DFT results

Formula; Space group; System; Functional; Remark; Volume [Å³/atom]; measured
Hf2Ni6B; #225; -; vdW-DF2; -; 13; -
Nb3InN; #63; -; r²SCAN+SOC; -; 16; -
TaWNb2Si4P4; I4mm; -; vdW-DF2; -; 16; -
CaNiSi2; #63; -; HSE06 hybrid DFT; -; 17; -
V8Co; #139; -; DFT (PBEsol); -; 13; -
SrGeCl6; #225; -; PBEsol+D3(BJ)-ATM; -; 33; -
In2Al2SeS3; #8; Cm atomic arrangement with 40% mixed pairs; r2SCAN meta-GGA; -; 27; -
Fr4NaAg3S4; C2/m; -; DFT (PBEsol); -; 34; -
CuInSiTe4; #82; -; PBEsol+D3(BJ); -; 29; -
SC16 GaAs; #205; -1.5% uniaxial strain parallel to [111]; HSE06 hybrid DFT; -; 21; unstrained GaAs (F-43m): volume 22.59 Å³/atom (diffraction)
rutile-type ZrO2; P42/mnm; -; WC; -; 13; ZrO2 (P21/c): volume 11.74 Å³/atom (diffraction)
B2 ScRh; Pm-3m; -; DFT-LDA; -; 16; volume 16.45 Å³/atom (diffraction)
Zr2S; #194; pressurized to 7.5 GPa; r²SCAN+SOC; -; 19; -
Ti3Cu4; I4/mmm; -1.2% biaxial strain in the (001) plane; DFT (PBEsol); -; 13; unstrained Ti3Cu4 (I4/mmm): volume 13.86 Å³/atom (diffraction)
Ba3ScSn2O9; #164; -; DFT (PBEsol); -; 14; -
C5H5BrClN; #29; pressurized to 2 GPa; HSE06+D3(BJ); doubtful: the cell isn't fully relaxed; 11; C5H5BrClN (Pca21) at ambient pressure: volume 12.89 Å³/atom (297 K, diffraction)